DFT results

* chalcopyrite CuInSe2 (110) surface (#122), 8.2 Å film: HSE06 electron affinity 4.1 eV; vs experiment: CuInSe2 (I-42d): electron affinity 4.6 eV
* GeSe, neutral selenium vacancy defect in a sheet, 36-atom cell: LDA electron affinity 3.8 eV
* BP, sheet: PBE electron affinity 4.2 eV
* PbSnO2 (#99), freestanding sheet, 3 layers: HSE06@PBE (remark: doubtful) electron affinity 5.0 eV
* GaSb (110) surface, 8.6 Å film: PBEsol electron affinity 4.0 eV; vs experiment: electron affinity 4.06 eV (single crystal, (110) face, photoelectric threshold minus gap)
* alpha-quartz GeO2 (0001) surface (#152), 11.6 Å film: PBE+D3(BJ) electron affinity 4.7 eV
* Bi2Sb2Se3Te3 (Pm), sheet, 1 layer: PBEsol+D3 (remark: doubtful) electron affinity 4.9 eV
* Be3ZnO4 (110) surface (#38), 5.1 Å film: PBEsol electron affinity 3.5 eV
* SnPtS4 (#10), freestanding sheet, 1 layer: vdW-DF-cx electron affinity 5.0 eV
* WMoS3Se (#6), freestanding sheet, 2 layers: LDA (remark: doubtful) electron affinity 4.9 eV
* SnSSe (#156), freestanding sheet, 5 layers: PBE+D3(BJ) (remark: doubtful) electron affinity 5.7 eV
* Sc2InN3 (10-10) surface (#164), 11.3 Å film: HSE06 electron affinity 3.3 eV
* B1 AgCl (001) surface, 21.8 Å film: r2SCAN+rVV10 electron affinity 4.2 eV; vs experiment: AgCl (Fm-3m): electron affinity 3 eV
* TaVO5 (100) surface (#31), 3.8 Å film: r2SCAN electron affinity 4.6 eV
* YNbO4 (100) surface (#4), 15.3 Å film: HSE03 electron affinity 3.9 eV
* CdMnTe2 (P3m1), (11-20) surface, 4.5 Å film: HSE06 (remark: not the ground state) electron affinity 3.1 eV
* wurtzite GaAs (P63mc), (10-10) surface, 3.4 Å film: RPBE+D3 electron affinity 3.2 eV; vs experiment: GaAs (F-43m): electron affinity 4.07 eV (p-type)
* BiSI (Pnma), (010) surface, 4.2 Å film: r2SCAN electron affinity 4.4 eV; vs experiment: BiSI (Pnma): electron affinity 4.3 eV (film, nanostructure, UPS ionisation energy minus optical gap)
* InGaAsSb (11-20) surface (#160), 8.8 Å film: PBEsol+D3 electron affinity 3.9 eV
* CdZnS2 (11-20) surface (#156), 5.9 Å film: PBEsol+D3(BJ) electron affinity 3.6 eV
* CaAsTe3 (#148), freestanding sheet, 2 layers: r2SCAN+D4 electron affinity 4.7 eV
* MoSSe (#6), freestanding sheet, 2 layers: LDA (remark: doubtful) electron affinity 4.6 eV
* AlN, (11-20) surface slab, about 8 Å thick, with Ga for the outermost Al: vdW-DF-cx electron affinity 3.6 eV
* InAl2As3 (010) surface (#44), 12.4 Å film: PBE electron affinity 4.2 eV